First-principles data

With hybrid DFT (HSE06), we obtain for an ordered Cs0.2Rb0.8F(010) slab (#12) (thickness t = 8.0 Å) a valence band maximum below the vacuum level of 6.61 eV.
Calculations on an InGa3N2Sb2(010) slab (#8) (thickness t = 7.6 Å) with DFT-PBEsol yield a valence band maximum below the vacuum level of 4.85 eV.
With hybrid DFT (HSE06), we obtain for a SrAuSbTe3(010) slab (#11) (thickness t = 4.4 Å) a valence band maximum below the vacuum level of 5.37 eV.
With r2SCAN+rVV10, we obtain for a sheet of MnTe2S6 (C2/m) (1 layer) a valence band maximum below the vacuum level of 5.74 eV.
Calculations on a film, in (001) orientation, of Ba4PbAt4 (~11 Å thick, indexed on the ordered crystal's axes, outermost At replaced by I) with DFT (r2SCAN) yield a valence band maximum below the vacuum level of 3.15 eV.
With DFT (LDA), we obtain for a MgAg2GeS4(100) slab (#82) (thickness t = 5.6 Å) a valence band maximum below the vacuum level of 5.95 eV.
With HSE12s, we obtain for the (001) surface of Pb2SnS3 (Immm) (12.4 Å film) a valence band maximum below the vacuum level of 4.22 eV.
Calculations on an Y2OS2(001) slab (#14) (thickness t = 6.7 Å) with DFT (LDA) yield a valence band maximum below the vacuum level of 6.18 eV.
With HISS+SOC, we obtain for the (010) surface of Ga3AlN2As2 (Cm) (7.1 Å film) (remark: doubtful: this k-mesh is coarse for a metal) a valence band maximum below the vacuum level of 5.54 eV.
With hybrid DFT (HSE06), we obtain for the (111) facet of ceria (CeO2) (#225) (thickness t = 15.6 Å) a valence band maximum below the vacuum level of 7.25 eV. When CeO2 (Fm-3m) is measured, the ionisation energy is 7.7 eV (film, (111) face, photoelectron spectroscopy).
With r2SCAN+SOC, we obtain for a SrAuP(11-20) slab (#187) (thickness t = 8.6 Å) a valence band maximum below the vacuum level of 3.58 eV.
With DFT (r2SCAN), we obtain for a two-dimensional (2D) nanosheet of WSTe (#186) (thickness 1 layer) (remark: doubtful) a valence band maximum below the vacuum level of 4.44 eV.
Calculations on a MnGa2O4(110) slab (#12) (thickness t = 8.6 Å) with hybrid DFT (HSE06) (remark: not the ground state) yield a valence band maximum below the vacuum level of 5.70 eV.
Calculations on a Bi2Te2Se(010) slab (#11) (thickness t = 8.7 Å) with DFT (r2SCAN) (remark: doubtful: the cells may differ in a second way, such as a distortion that only some of them made, so their differences needn't come from the stated change) yield a valence band maximum below the vacuum level of 5.55 eV.
With HISS, we obtain for a CsHgBrI2(001) slab (#11) (thickness t = 8.2 Å) a valence band maximum below the vacuum level of 6.85 eV.
With HSEsol, we obtain for a film, in (11-20) orientation, of Sr2AsI (with a thickness of about 9 Å, orientation given in the ordered crystal's own axes) a valence band maximum below the vacuum level of 3.87 eV.